Computed values

We ran GGA-PBEsol on a sheet of Zr$_{2}$S$_{3}$Se (+0.8% biaxial strain in its plane) and found that its ionization energy is 6.70 eV.

We ran GGA-PBE on TaNb$_{5}$Mo$_{6}$Al$_{4}$ (C2) (+2.4% biaxial strain in the (001) plane) and found that its mean atomic volume is 16.9 Å³/atom.

When La$_{2}$PbHfO$_{6}$ (R-3) (at 6 GPa) is calculated with r²SCAN, the mean atomic volume is 15.3 Å³/atom.

Experiment gives VC (Fm-3m) a Poisson's ratio of 0.22 (298 K). We ran GGA-PBE on B1 VC and found that its elastic stiffness coefficient c$_{44}$ is 188.4 GPa, its isotropic Poisson ratio (VRH) is 0.219, its polycrystalline longitudinal sound velocity is 10.06 km/s, its polycrystalline shear wave velocity is 6.033 km/s and its Debye temperature from elastic constants is 955.9 K.

When V$_{7}$Ru$_{6}$C$_{8}$ (P6/m) is calculated with GGA-PBE, the mean atomic volume is 10.1 Å³/atom.

When SnGeSi$_{2}$O$_{8}$ (Imm2) (+0.5% uniaxial strain along [010]) is calculated with r²SCAN, the m$_{h}$* (harmonic average over directions) is 1.366 m_e, the strain-induced change in total energy is 0.247 meV/atom and the σ$_{uniaxial}$ (tensile > 0) is 2.229 GPa.

In the lab, InN (P63mc) shows a Vickers hardness of 11.2 GPa and a Debye temperature of 660 K (298 K). In the lab, InN (P63mc) shows a C44 of 55 GPa (film, grazing-incidence inelastic x-ray scattering). We ran GFN1-xTB (tight binding) on w-InN and found that its elastic stiffness coefficient c$_{44}$ is 22.84 GPa, its isotropic Poisson ratio (VRH) is 0.335, its Vickers hardness predicted by an empirical model is 4.312 GPa, its polycrystalline longitudinal sound velocity is 4.326 km/s, its polycrystalline shear wave velocity is 2.156 km/s and its Debye temperature from elastic constants is 277.9 K.

We ran rev-vdW-DF2 on SnGeO$_{2}$ (Cmc2$_{1}$) (at 2 GPa) and found that its lattice parameter along the a axis is 4.632 angstrom, its b-axis length is 4.851 angstrom, its c lattice constant is 11.05 angstrom, its calculated density is 5.976 g/cc, its average distance from each atom to its closest neighbor is 1.988 angstrom and its minimum first-shell coordination distance d$_{min}$ of Sn is 2.159 angstrom.

We ran MACE-MPA-0 (machine-learned potential) on TiSi$_{3}$O$_{8}$ (Cmmm) and found that its mean atomic volume is 8.6 Å³/atom.

When Ba$_{3}$In$_{2}$O$_{3}$S$_{3}$ (Imm2) is calculated with r²SCAN, the average electron effective mass is 0.42 m_e.

Measurements on AlP (F-43m) find a smallest direct gap of 3.6 eV (298 K, at zone centre). We ran HSE06@PBE on cubic AlP and found that its calculated minimum direct band gap is 4.158 eV.

We ran GGA-PBEsol on K$_{2}$NaGaAs$_{2}$ (Ibam) (remark: doubtful) and found that its ⟨ε$_{∞}$⟩ is 7.827 and its polarization-averaged long-wavelength refractive index is 2.798.

We ran GGA-PBE on HfNb7C2N6 (Pmm2) (-3.6% biaxial strain in the (100) plane) and found that its mean atomic volume is 10.4 Å³/atom.

When TiTa (Cmmm) is calculated with GGA-PBEsol, the mean atomic volume is 17.0 Å³/atom.

When rhombohedral BiFeO$_{3}$ (+2.4% biaxial strain in the (0001) plane) is calculated with GGA-PBEsol, the ε$_{zz}$ (z normal to the (0001) plane) is -1.885 %.

When TaNbAl6 (C2/m) is calculated with LDA, the mean atomic volume is 15.3 Å³/atom.

When Cd$_{3}$STe$_{2}$ (P3m1) is calculated with GGA-PBE, the bulk modulus B is 38 GPa.

When Ta$_{3}$TiC$_{4}$ (Pm-3m) is calculated with MACE-MPA-0 (machine-learned potential), the bulk modulus B is 349 GPa.

In experiments on Zr2Ni (I4/mcm) at ambient pressure, the volume is 18.47 Å³/atom (diffraction). We ran EAM (force field) on Zr$_{2}$Ni (I4/mcm) (at 4.5 GPa) and found that its mean atomic volume is 17.2 Å³/atom.

When Zn$_{2}$SSe (R3m) is calculated with HSE03, the calculated minimum direct band gap is 2.446 eV.

We ran MACE-MPA-0 (machine-learned potential) on Ge$_{5}$S$_{3}$Se$_{2}$ (Imm2) and found that its mean atomic volume is 21.6 Å³/atom.

When VHf2S2Se4 (C2/m) is calculated with GGA-PBE (remark: doubtful: it includes the strain energy of another functional's geometry), the formation energy from the elements is -1.09 eV/atom.

We ran LDA on Ga$_{2}$AlP$_{3}$ (P3m1) and found that its average electron effective mass is 0.36 m_e.

As measured, ZrGeO4 (I41/a) at ambient pressure has a volume of 10.41 Å³/atom (diffraction). We ran PW91 on ZrGeO4 (Cmmm) (at 1.5 GPa) and found that its mean atomic volume is 11.4 Å³/atom.